Within PBEsol, a monoclinic Al3NPSb(010) slab (Cm, #8) (thickness t = 3.6 Å) is found to have an E_vac − E_VBM of 5.6 eV.
a CuPt-type AlInP2(11-20) slab (thickness t = 6.1 Å) was studied in PBE+D3, where its E_vac − E_VBM equals 5.3 eV.
Within HSEsol, a sheet of CNH6F (R3m) (3 layers) (remark: doubtful) is found to have an E_vac − E_VBM of 9.2 eV.
The (001) surface of LiAlO2 (P41212) (7.8 Å film) was studied in HSE06, where its E_vac − E_VBM equals 7.5 eV.
The (11-20) facet of trigonal indium aluminum arsenide (InAlAs2) (P3m1, #156) (thickness t = 6.2 Å) was studied in r2SCAN, where its E_vac − E_VBM equals 5.5 eV.
The (100) facet of orthorhombic aluminum gallium nitride (AlGa2N3) (Imm2, #44) (thickness t = 9.5 Å) was studied in PBE+D3(BJ), where its E_vac − E_VBM equals 5.7 eV.
A 2D slab of NbSeSI2 was studied in PBE, where its E_vac − E_VBM equals 5.3 eV.
Within LDA, an orthorhombic HfGeO4(100) slab (Cmmm, #65) (thickness t = 12.9 Å) is found to have an E_vac − E_VBM of 8.2 eV.
The (11-20) surface of R8 Ge (R-3) (7.5 Å film, hydrogen-capped) was studied in r2SCAN, where its E_vac − E_VBM equals 4.8 eV.
a tetragonal GeS2(110) slab (I-42d, #122) (thickness t = 11.8 Å) was studied in r2SCAN, where its E_vac − E_VBM equals 6.9 eV.
a chalcopyrite InCuSe2(110) slab (I-42d, #122) (thickness t = 6.1 Å) was studied in PBEsol, where its E_vac − E_VBM equals 5.2 eV. Measurements on InCuSe2 (I-42d) find an ionisation energy of 5.65 eV (single crystal, (011) face, photoelectron spectroscopy).
Within PBEsol, an orthorhombic Ga3P2As(100) slab (Imm2, #44) (thickness t = 3.9 Å) is found to have an E_vac − E_VBM of 5.5 eV.